## PtBaCl6 in P63/m, no. 176
r²SCAN+rVV10 results
magnetic moment: 0.00 μB per atom

## WCdSr2O6 in R-3, no. 148
r2SCAN results
computed band gap: 3.72 eV

## Heusler InCu2La, ISPIN = 1
PBE results
density: 7.69 g/cm³
cohesive energy: 3.68 eV/atom
states at Fermi level: 0.40 per eV per atom

## PdLa2Te3 in R3m, no. 160, ISPIN = 1
PBE results
density: 5.93 g/cm³
cohesive energy: 4.52 eV/atom

## Cr3Cs4Br2Cl10 in Cm, no. 8
r²SCAN+U results
formation energy: -1.76 eV per atom

## Cs3SbS4 in R3c, no. 161
HSE06 results
computed band gap: 3.43 eV

## scheelite-type VYbO4
r2SCAN results
volume: 11.4 Å³ per atom
experiment: VYbO4 (I41/amd): volume = 12.87 Å³/atom (diffraction)

## KN3 in R-3m, no. 166
HSE06 results
magnetic moment: 0.00 μB per atom

## Pt3CaGe2 in P6/mmm, no. 191
r2SCAN results
volume: 18.1 Å³ per atom

## GdMg3 in Pm-3m
PBE results
volume: 25.9 Å³ per atom
experiment: GdMg3 (Fm-3m): volume = 24.41 Å³/atom (diffraction)

## Th2Y2GeTe5 in P2/m, no. 10
HSE06 results
computed least direct gap: 0.60 eV

## Y3Br4 in P21/m, no. 11
r²SCAN+rVV10 results
volume: 30.1 Å³ per atom